Formula	Symmetry	Method	Result	experimental value
Cd(OH)2·4H2O	C2, #5	r²SCAN+rVV10	magnetic moment 0.00 μB per atom	-
LiBeB3N4	P-6m2, #187	r²SCANh	formation enthalpy -1.23 eV atom⁻¹	-
K2Zn3S4	Ibam, #72	PBE	formation enthalpy -0.97 eV atom⁻¹	-
CuI2Cl	Cm, #8	r²SCAN+rVV10	crystal density 4.80 g/cm³; signed distance to the hull of all other phases (positive above) 167 meV/atom; cohesive energy 2.29 eV atom⁻¹	-
NiMnO(AsO4)	C2/c, #15	r2SCAN	formation enthalpy -1.54 eV atom⁻¹	-
inverse perovskite LiSrF3	-	r2SCAN	formation enthalpy -3.77 eV atom⁻¹	-
FeF4	Fdd2	r²SCAN+U+rVV10	formation enthalpy -2.08 eV atom⁻¹	-
HgI2	Pmn21	r²SCAN+D4	mean atomic volume 40.8 Å^3/atom	HgI2 (P42/nmc): volume = 39.67 Å³/atom (200 K, diffraction)
Sr(OH)2	Cm, #8	r²SCAN+rVV10	formation enthalpy -1.96 eV atom⁻¹	Sr(OH)2 (Pnma): formation enthalpy = -959 kJ/mol (298 K)
LiCoGaH5	P4/nmm	r2SCAN	magnetic moment 0.00 μB per atom	-
α-CsCl	Pm-3m, #221	r²SCAN+rVV10	formation enthalpy -2.34 eV atom⁻¹	formation enthalpy = -443.1 kJ/mol (298.15 K, evaluated thermochemical data)
MnCrO4	Cmcm, #63	r²SCAN+U	bulk elastic modulus 63 GPa	-